DFT results

crystal	space group	theory	result	measured
Mo3Nb2Ta2	R-3m, rhombohedral	r2SCAN meta-GGA	reflectance (450 nm) 59 %; reflectance (550 nm) 60 %; reflectance (633 nm) 61 %; reflectance (650 nm) 62 %	-
SnPt2O6	C2/m, monoclinic	r2SCAN+rVV10 shifted to the HSE06 gap	refractive index at 589 nm (at 41° from c) 2.12; refractive index at 589 nm (at 43° from a) 2.63; refractive index at 589 nm (along b) 2.67	-
SnSc2Y	P4/mmm, tetragonal	r2SCAN meta-GGA	colour CIELAB (L*) 73; colour CIELAB (a*) -3; colour CIELAB (b*) 4; colour CIELAB (C*) 5	-
Mg6Ca6Sr	Immm, orthorhombic	r2SCAN meta-GGA	absorption of a small sphere in water (400 to 700 nm) 48 μm²/μm³; absorption of a small sphere in water (700 to 1350 nm) 3.3 μm²/μm³	-
MoLiCs2F6	Fm-3m, cubic	HSE06 hybrid DFT	theoretical band gap 4.51 eV	-
AgCoS2	R-3m	r2SCAN shifted to the HSE06 gap	refractive index at long wavelengths 3.13; electronic permittivity 9.81; refractive index at 589 nm 3.62; birefringence at long wavelengths 0.037; birefringence at 589 nm 0.023; onset of direct absorption at 1 per μm 2.50 eV	-
Ir3ScB	Pm-3m, cubic	r2SCAN meta-GGA	volume 14.0 Å³/atom	volume = 12.79 Å³/atom (diffraction)
SrCd3(CO3)4	R32	r2SCAN meta-GGA	electron density of states mass 0.75 m_e; effective density of conduction states at 300 K 1.6e+19 per cm³; distance to the next conduction band 1.85 eV; hole mass 3.1 m_e; hole density of states mass 3.1 m_e; effective density of valence states at 300 K 1.4e+20 per cm³	-